Calculated properties

Within HSE06 hybrid DFT, orthorhombic rubidium cadmium germanide (Rb2CdGe) in Cmcm is found to have a calculated maximum gap around the Fermi energy of 0.546 eV and a calculated highest occupied to lowest unoccupied eigenvalue gap of 0.546 eV.
Within HSE06 hybrid DFT, a (10-11)-oriented surface of hexagonal intermetallic Ba2CuZn in P6_3/mmc (11.2-Å-thick slab) is found to have an E_vac − EF of 2.24 eV.
Within GGA-PBEsol, Ti4AlGeN2 in P-6m2 is found to have an atomic volume of 12.7 Å³ per atom.
trigonal ordered Sn0.25Si0.75O2 in P3 was studied in HSE06 hybrid DFT, where its atomic volume equals 17.7 Å³ per atom.
orthorhombic intermetallic TaIr in Pmma was studied in mBEEF, where its electronic DOS in a window of about ±0.4 eV centered on the Fermi energy equals 0.748 states/eV per atom.
When bulk USn3 (Pm-3m) is measured, the band gap is 0 eV (a metal, no gap). A (111)-oriented surface of AuCu3-type USn3 (7.9-Å-thick slab) was studied in HSE06 hybrid DFT (remark: not the ground state), where its calculated band gap Eg equals 0.00 eV.
Within r2SCAN+D4+SOC, monoclinic BaSI in C2/m (remark: doubtful: it includes the strain energy of another functional's geometry) is found to have a formation energy from the elements of -2.01 eV per atom.
Zr_La in tetragonal lanthanum iridium cobalt silicide (La2Ir3CoSi4) in P-4m2 (substitution level 1/6) was studied in r2SCAN meta-GGA, where its substitutional energy equals 0.64 eV.
Within r2SCAN meta-GGA, a (11-20)-oriented surface of rhombohedral rubidium iridium telluride (RbIrTe2) in R-3m (10.3-Å-thick slab) is found to have an average nearest-neighbor distance of 2.863 Å, a geometric slab thickness excluding atomic radii of 9.645 Å and a smallest interatomic separation of 2.537 Å.
Within HSE06 hybrid DFT, rhombohedral vanadium indium oxide (VInO3) in R3c (remark: doubtful: it includes the strain energy of another functional's geometry) is found to have an energy of mixing ΔE_mix (reference states: In2O3 and V2O3, both in space group R-3c) of 24.78 meV per atom.
Within GGA-PBEsol, tetragonal hafnium tantalum silicide (HfTa2Si2) in P4/mbm is found to have a formation energy from the elements of -0.71 eV per atom.
Within r2SCAN meta-GGA, a (110)-oriented surface of cubic manganese ruthenium cobalt silicide (MnRuCoSi) in F-43m (6.1-Å-thick slab) is found to have a magnetic moment of 1.12 Bohr magnetons per atom.
Al_As in monoclinic Sc4GeAsTe2 in P2/m (substitution level 1/4) was studied in PET-MAD-S 1.6 (machine-learned potential), where its substitutional energy equals 3.64 eV.
Neutral Ga_Sc in cubic scandium gallium oxide (Sc6Ga2O) in Fm-3m (cell size N_atoms = 36) was studied in r2SCAN meta-GGA, where its mean outward NN displacement Δr around the defect equals 0.335 Å and its largest atomic shift in the host crystal equals 0.335 Å.
Pb_Sb (site 1 of 2) in tetragonal scandium bismuth antimonide (Sc8BiSb5) in I-4 (substitution level 1/10) was studied in PET-OMat-S (machine-learned potential), where its substitutional energy equals 1.12 eV.
Measurements on bulk CaAlSiN3 (orthorhombic, Cmc21) find a band gap of 4.91 eV. Within optB86b-vdW, a (100)-oriented surface of monoclinic CaAlSiN3 in P2_1 (14.7-Å-thick slab) is found to have a calculated lowest direct band-gap energy E_dir of 2.192 eV.